r2SCAN meta-GGA predicts that dicalcium diarsenate (P-1) has a calculated density of 3.97 g/cc, an E_compound − E_competing phases of -11 meV/atom and an E_coh of 4.99 eV atom⁻¹. QSGW predicts that monoclinic GeAs (C2/m) has a calculated band gap of 1.36 eV. In experiments on it, the band gap is 0.8 eV (monoclinic layered, single crystal, 77 K, scanning tunnelling spectroscopy). r2SCAN meta-GGA predicts that Li3Mn2SiTe6 (C2) has a magnetization M of 0.75 μ_B/atom. r²SCAN+rVV10 predicts that Mg2MnN2 (Ibca) has a heat of formation of -0.81 eV atom⁻¹. r2SCAN meta-GGA predicts that Er3Zn4Si4 (Fmm2) has a calculated density of 7.10 g/cc, an E_compound − E_competing phases of 61 meV/atom and a N(E_F) of 0.28 per eV per atom. DD-r²SCANH with spin-orbit coupling predicts that Si5O(AsO4)6 (R-3) has a difference between the lowest direct and fundamental band gaps (E_dir − E_g) in DD-r2SCANH of 0.00 eV. HSE06 hybrid DFT gives ThHf2O6 (C2/c) a volume of 13.7 A^3/atom. r²SCAN+rVV10 predicts that Hg2TeS (R3m) has a magnetization M of 0.00 μ_B/atom.